{"formula": "CdMg3N2O", "sg": "P4/mmm", "xc": "DFT-HSE06", "average electron effective mass [m_e]": 0.37}
{"formula": "ordered Sn0.5Ge0.5In2Se4", "sg": "R3m", "xc": "DFT-r2SCAN", "mean density of states in a window of roughly ±0.4 eV centred on EF [states/eV per atom]": 0.230}
{"formula": "Cu3MnTe4", "sg": "P-42m", "case": "at the lattice parameters of MnFe3Te4", "xc": "DFT-HSE06", "mean density of states in a window of roughly ±0.2 eV centred on EF [states/eV per atom]": 0.426, "spin polarization near EF [%]": 12.18, "largest single-site spin moment (m_max) [Bohr magnetons]": 4.063}
{"formula": "ThCuPO", "sg": "P4/nmm", "case": "+1% biaxial strain in the (110) plane", "xc": "DFT-r2SCAN", "(110) out-of-plane strain [%]": -0.774}
{"formula": "AlFe7N2", "sg": "P4/mmm", "xc": "DFT-PBEsol", "magnetic moment per atom [μB per atom]": 0.97}
{"formula": "RbGeCl3", "sg": "Cmcm", "xc": "PET-MAD-S 1.6 (machine-learned potential)", "Debye temperature from elastic wave velocities [K]": 214.2}
{"formula": "AgHgIS", "sg": "Pmma", "case": "+0.8% (001) biaxial strain", "xc": "GW (G0W0@r²SCAN)", "calculated minimum direct band gap [eV]": 2.423}
{"formula": "Al5CoMoTi3", "sg": "P4mm", "xc": "DFT-PBEsol", "formation energy per atom [eV/atom]": -0.38}
{"formula": "ordered Nb0.25Ta0.75B", "sg": "Pmm2", "xc": "MACE-MPA-0 (machine-learned potential)", "B0 [GPa]": 345}
{"formula": "spinel ZnGa2O4", "sg": "Fd-3m", "case": "+1% biaxial strain in the (001) plane", "measured": "unstrained ZnGa2O4 (Fd-3m): density = 6.1544 g/cm³", "xc": "DFT-HSE06", "crystallographic density Dx [g/cm³]": 6.079, "average nearest-neighbor distance [angstrom]": 1.984, "minimum first-shell distance around Zn [angstrom]": 1.989, "longest center-to-vertex distance in the Zn coordination polyhedron [angstrom]": 1.989, "(001) out-of-plane strain [%]": -1.130}
{"formula": "AlB2-type TaB2", "sg": "P6/mmm", "case": "+1.2% uniaxial strain along [11-20]", "measured": "unstrained TaB2 (P6/mmm): volume = 8.93 Å³/atom (diffraction)", "xc": "DFT-r2SCAN", "mean atomic volume [Å^3/atom]": 9.2}
{"formula": "TaPtSSe3", "sg": "P3m1", "xc": "r²SCAN+SOC", "mean density of states in a window of roughly ±0.2 eV centred on EF [states/eV per atom]": 0.368}
{"formula": "ClCsF2", "sg": "R-3m", "xc": "DFT-r2SCAN", "average electron effective mass [m_e]": 1.64}
{"formula": "MgCd5S6", "sg": "C222", "xc": "DFT-HSE06", "average electron effective mass [m_e]": 0.19}
{"formula": "Co4MgTi3", "sg": "R-3m", "xc": "LDA (VWN)", "mean density of states in a window of roughly ±0.2 eV centred on EF [states/eV per atom]": 0.920, "spin polarization near EF [%]": 13.20, "largest single-site spin moment (m_max) [Bohr magnetons]": 0.430}
{"formula": "F6NaW", "sg": "Fm-3m", "measured": "F6NaW (phase not stated): formation enthalpy = -2211 kJ/mol (single crystal)", "xc": "BLYP", "remark": "doubtful: it includes the strain energy of another functional's geometry", "formation energy per atom [eV/atom]": -2.94}
{"formula": "Mn2NiO8", "sg": "P-3", "case": "magnetic ordering: 120° spiral", "xc": "LDA+U", "magnetic moment per atom [μB per atom]": 0.00}
{"formula": "Se6SnTaTi", "sg": "P3m1", "xc": "SCAN+rVV10", "calculated band gap [eV]": 0.00}
{"formula": "OsTlCl6", "sg": "R-3m", "xc": "DFT-HSE06", "magnetic moment per atom [μB per atom]": 0.00}
{"formula": "Ca4Ga3Rh", "sg": "Pmm2", "xc": "r²SCAN-L", "calculated band gap [eV]": 0.00}
{"formula": "AlAs4BIn2", "sg": "Amm2", "xc": "DFT-HSE06", "remark": "doubtful: it includes the strain energy of another functional's geometry", "formation energy per atom [eV/atom]": -0.15}
{"formula": "Al3BiGaP3", "sg": "R3m", "xc": "DFT-r2SCAN", "Debye temperature from elastic wave velocities [K]": 380.0}
{"formula": "S2SnSr", "sg": "R-3m", "xc": "mBEEF", "formation energy per atom [eV/atom]": -1.33}
{"formula": "InLuSr2Te4", "sg": "Cmmm", "case": "62% unlike-species pairs, P2/m ordering", "xc": "DFT-r2SCAN", "calculated band gap [eV]": 1.30}